[r²SCAN] RbCuS4 [C2/c]: volumetric mass density = 3.04 g/cm³, energy relative to competing phases = 15 meV atom⁻¹, atomization energy per atom = 3.25 eV/atom
[GGA-PBEsol] cubic TiCoRuAl(110) [F-43m, #216], spin-unpolarized: E_surf = 2.75 J m⁻²
[r²SCAN] CuSbTe2 [R3m]: volumetric mass density = 6.27 g/cm³, atomization energy per atom = 2.80 eV/atom
[rev-vdW-DF2] (NH4)2SiF6 [Fm-3m]: V/N = 9.6 Å^3/atom; vs experiment: (NH4)2SiF6 (P63mc): volume 8.50 Å³/atom (290 K, diffraction)
[r²SCAN] tetragonal ScHfN2 [P4/mmm, #123]: r2SCAN electron-phonon resistivity at 300 K in the lowest-resistivity direction = 9.59 uOhm cm, ρ_max/ρ_min over crystal directions in r2SCAN = 1.07, electrical resistivity due to phonon scattering at 77 K, calculated with Ziman's formula and the r2SCAN functional = 0.78 uOhm cm, temperature coefficient of the phonon-limited resistivity at 300 K in r2SCAN = 0.471 % per K, τ_Drude (300 K, r2SCAN) = 10.3 fs, intraband plasma energy at the r2SCAN level = 6.88 eV
[r²SCAN] cubic Ra2Sn [Fm-3m, #225]: calculated VBM–CBM gap = 0.19 eV
[HSE] RaPo [Fm-3m]: calculated VBM–CBM gap = 2.21 eV
[r²SCAN] tetragonal TlPO3 [P-421c, #114]: ΔH_f = -1.99 eV/atom
[r²SCAN] orthorhombic TiSnO4(110) [Pnc2, #30]: E_surf = 1.43 J m⁻²
[r2SCANh] monoclinic Zn2SnGeN4 [Pc, #7]: low-frequency dielectric constant = 10.5
[HSE] rhombohedral YCl3 [R-3c, #167]: calculated minimum direct band gap = 6.15 eV
[r2SCAN+rVV10] cubic CdIn6As4Se4(331) [F-43m, #216] (remark: may be polar): E_surf = 0.73 J m⁻²
[HSE] AlBP2 [I-42d]: calculated minimum direct band gap = 1.50 eV, volumetric mass density = 2.66 g/cm³, energy relative to competing phases = 176 meV atom⁻¹
[r²SCAN] κ-Ga2O3 [Pna21]: hydrostatic piezoelectric coefficient d_h = 1.1 pC/N, minimum principal piezoelectric strain coefficient for a field along the polar axis = -3.6 pC/N, maximum shear-mode piezoelectric charge coefficient = 15.3 pC/N, largest squared coupling factor of the thickness-shear mode = 7.2 %
[Meep, on r2SCAN] orthorhombic YTaB4 [Pbam, #55]: WGP extinction ratio at 365 nm = 29.8 dB, WGP transmission T (λ = 365 nm) = 65 %
[r2SCAN+rVV10] tetragonal Be5PoTe4 [I-4, #82]: magnetic moment = 0.00 μ_B/atom
[r²SCAN] LiZn3 [R32]: minimum eigenvalue of the electron-phonon resistivity tensor ρ_e-ph at 300 K = 8.33 uOhm cm, electrical resistivity anisotropy ratio (max/min) = 1.33, electrical resistivity due to phonon scattering at 77 K, calculated with Ziman's formula and the r2SCAN functional = 1.86 uOhm cm, temperature coefficient of the phonon-limited resistivity at 300 K in r2SCAN = 0.357 % per K, τ_Drude (300 K, r2SCAN) = 10.3 fs, intraband plasma energy at the r2SCAN level = 6.89 eV
[Boltzmann equation in r2SCAN] β-KSiH3: r2SCAN Boltzmann-equation mean phonon linewidth relative to frequency at 300 K = 8.65 %
[r²SCAN] Y2Co3Al9 [C2/c]: V/N = 15.5 Å^3/atom; vs experiment: Y2Co3Al9 (Cmcm): volume 15.83 Å³/atom (diffraction)
[r²SCAN] Sr3LaCo2H12 [Pn-3m]: magnetic moment = 0.00 μ_B/atom
[r²SCAN] Tb2PS [R-3m]: B_0 = 95 GPa
[HSE] monoclinic Zn8Si18O41(BO3)2 [C2, #5]: calculated minimum direct band gap = 5.87 eV
[phonons at Γ and the response to a field (r2SCAN+rVV10)] TlSe-type TlInS2 [I4/mcm], temperature: 300, bands: hse06, carriers: electrons, doping: 19: effective polar optical phonon energy ħω_po = 16 meV
[r2SCAN+rVV10] monoclinic As2O2S [P21/c, #14]: B_0 = 20 GPa